Compound & Space group & System & observed & Theory & Remark & Result \\
\hline
trigonal TiNiAl$_2$(11$\bar{2}$0) slab & P3m1 & d$_{slab}$ = 8.4 Å & - & DFT (PBEsol) & - & γ$_{surf}$ 1.54 J/m² \\
orthorhombic Sr$_2$Ag$_4$GaSn$_3$ & C222 & La on the Sr site ($\mathrm{La_{Sr}}$), substituted fraction x = 1/6 & - & DFT (r2SCAN) & - & mean density of states in a window of roughly ±0.4 eV centred on E$_F$ 0.431 states/eV per atom \\
orthorhombic Au$_3$In$_2$Sb(010) slab & Cmcm & d$_{slab}$ = 3.7 Å & - & DFT (r2SCAN) & - & γ$_{surf}$ 0.55 J/m² \\
Cu2ZnSnS4 & I-42m & Bi substituting for S, 1 in 16 & - & DFT (r2SCAN) & - & cell parameter a 5.435 Å; cell parameter along the c axis 11.03 Å; mean dopant-site bond length (CN = 4) 2.670 Å; volume change per atom 2.728 % \\
MgScRhPt & F-43m & - & - & PET-MAD-S 1.6 (machine-learned potential) & - & E$_{form}$ -1.02 eV/atom \\
orthorhombic CaAgBi & Cmc2$_1$ & Pt on the Ag site ($\mathrm{Pt_{Ag}}$), substituted fraction x = 1/8 & - & MS1 & doubtful: it includes the strain energy of another functional's geometry & substitution energy E$_{sub}$ -0.33 eV \\
tetragonal BaSrRu$_2$O$_6$(100) slab & I$\bar{4}$2m & d$_{slab}$ = 8.3 Å & - & hybrid DFT (HSE06) & - & magnetic moment per atom 0.40 μ_B/atom \\
cubic EuPt$_4$In & F$\bar{4}$3m & Y on the Eu site ($\mathrm{Y_{Eu}}$), substituted fraction x = 1/4 & - & DFT (PBEsol) & - & mean density of states in a window of roughly ±0.4 eV centred on E$_F$ 1.214 states/eV per atom; spin polarization P close to the Fermi level 65.78 %; total spin magnetic moment of the cell 19.76 μ_B; highest spin magnetic moment among all atomic sites 6.609 μ_B \\
monoclinic BaSbAs & P2$_1$/m & Sr on the Ba site ($\mathrm{Sr_{Ba}}$), substituted fraction x = 1/8 & - & hybrid DFT (HSE06) & - & mean density of states in a window of roughly ±0.4 eV centred on E$_F$ 0.251 states/eV per atom \\
triclinic Mg$_3$In$_2$Sn$_3$ & P$\bar{1}$ & Al on the In site ($\mathrm{Al_{In}}$), substituted fraction x = 1/8 & - & DFT (r2SCAN) & doubtful: this method may have relaxed the cell to another structure than the given one & mean density of states in a window of roughly ±0.4 eV centred on E$_F$ 0.367 states/eV per atom \\
Ba3Al2Ge2 & Immm & (100) surface, 6.5 Å film & - & DFT (r2SCAN) & - & average nearest-neighbor distance 2.902 Å; separation of the film's two opposite outermost atomic planes 4.682 Å; minimum distance between any two atoms 2.455 Å \\
monoclinic Sr$_2$HfPtO$_6$ & C2/m & neutral Sr vacancy ($\mathrm{V_{Sr}}$), supercell size: 30 atoms, reference: pure elements & - & DFT (PBEsol) & doubtful & formation enthalpy 7.37 eV \\
VCr7 & I4/mmm & (100) surface, 8.0 Å film & - & DFT (PBEsol) & - & γ$_{surf}$ 3.54 J/m² \\
Sc8As3PSe4 & R-3m & S substituting for Se (site 1 of 2), 1 in 8 & - & r2SCAN+SOC & - & substitution energy E$_{sub}$ -0.33 eV \\
hexagonal La$_2$PtAs$_2$ & P6$_3$/mmc & - & - & PET-OMat-S (machine-learned potential) & - & Voigt–Reuss–Hill shear modulus 37.49 GPa; E$_{VRH}$ 97.89 GPa; C11 146.7 GPa; C12 76.83 GPa; C13 52.70 GPa; C33 111.8 GPa \\
trigonal VSn$_4$S$_5$Se$_5$ & P3m1 & - & - & PBEsol+DMFT & - & maximum dynamically screened moment of a d shell in the paramagnetic state 1.443 μ_B; largest instantaneous d-shell magnetic moment 2.135 μ_B \\
NaSrRhF6 & P312 & lanthanum substituting for strontium (La_Sr), 16.7% La & - & DFT (PBEsol) & - & total spin magnetic moment of the cell 1 μ_B; highest spin magnetic moment among all atomic sites 0.116 μ_B \\
Ga3As2N & Cmc21 & - & - & PET-MAD-S 1.6 (machine-learned potential) & - & Voigt–Reuss–Hill shear modulus 55.51 GPa; E$_{VRH}$ 138.3 GPa; mixing energy relative to GaN and GaAs in the P63mc structure 149.1 meV/atom; Poisson's ratio (Voigt–Reuss–Hill average) 0.245; empirical Vickers hardness estimate 8.382 GPa; longitudinal sound velocity v$_l$ (polycrystalline) 5.378 km/s \\
tetragonal PtAu$_4$(101) slab & I4/m & d$_{slab}$ = 10.3 Å & - & hybrid DFT (HSE06) & - & work function 5.17 eV \\
Cu2Ti3O8 & C2/m & neutral Ti vacancy (site 2 of 2), 26-atom cell & - & GAM & not the ground state; doubtful: the moment doesn't fit the electron count, so bands are partly filled on this k-mesh & total spin magnetic moment of the cell 2.356 μ_B; highest spin magnetic moment among all atomic sites 0.434 μ_B \\
Zn2AlNO2 & Cmc21 & Ga substituting for Zn, 1 in 12 & - & DFT (r2SCAN) & - & calculated largest spacing between adjacent energy levels near the Fermi level 2.168 eV; calculated energy gap between occupied and unoccupied states 0.000 eV \\
Rb2PdCl3I & Amm2 & (110) surface, 6.2 Å film & - & r2SCAN+rVV10 & - & ionization energy 5.42 eV \\
Cs2ZnS2 & Ibam & neutral He interstitial, 30-atom cell, from the pure elements & - & DFT (PBEsol) & - & formation enthalpy 0.21 eV \\
trigonal HgSbP & P3m1 & - & - & DFT (r2SCAN) & - & mean density of states in a window of roughly ±0.4 eV centred on E$_F$ 0.287 states/eV per atom \\
B2 nickel monoaluminide & - & Hf on the Al site ($\mathrm{Hf_{Al}}$), with 6.25% hafnium & - & DFT (r2SCAN) & - & cell parameter a 2.887 Å; mean dopant-site bond length (CN = 8) 2.552 Å; volume change per atom 2.482 % \\
tetragonal MgAg$_2$TiSe$_4$ & I$\bar{4}$ & neutral antisite Ti on the Mg sublattice ($\mathrm{Ti_{Mg}}$), 32 atoms/cell & - & TASK & - & total spin magnetic moment of the cell 2 μ_B; highest spin magnetic moment among all atomic sites 1.505 μ_B \\
rhombohedral KRhF$_6$(11$\bar{2}$0) slab & R$\bar{3}$m & d$_{slab}$ = 7.5 Å & - & hybrid DFT (HSE06) & - & magnetic moment per atom 0.25 μ_B/atom \\
HfZrTi2N4 & P4mm & Pb substituting for Ti (site 2 of 2), 1 in 8 & - & r2SCAN+SOC & - & mean density of states in a window of roughly ±0.4 eV centred on E$_F$ 0.345 states/eV per atom \\
orthorhombic BeHgS$_2$(100) slab & Pna2$_1$ & d$_{slab}$ = 16.0 Å & - & r2SCAN+SOC & - & ionization energy 6.25 eV \\
LaCu2Si2 & Fmmm & - & LaCu2Si2 (I4/mmm): Debye temperature = 410 K (polycrystal, calorimetric, low-temperature specific heat by thermal relaxation) & MACE-MPA-0 (machine-learned potential) & - & C44 72.57 GPa; Poisson's ratio (Voigt–Reuss–Hill average) 0.236; longitudinal sound velocity v$_l$ (polycrystalline) 5.451 km/s; polycrystalline transverse sound velocity 3.202 km/s; elastic Debye temperature θ$_D$ 408.9 K \\
rhombohedral silver chloride(11$\bar{2}$0) slab & R3m & d$_{slab}$ = 4.2 Å & - & PET-OMAD-S (machine-learned potential) & - & γ$_{surf}$ 0.11 J/m² \\
orthorhombic IrCoNiAl$_3$(010) slab & Amm2 & d$_{slab}$ = 4.1 Å & - & hybrid DFT (HSE06) & - & calculated electronic band gap 0.00 eV \\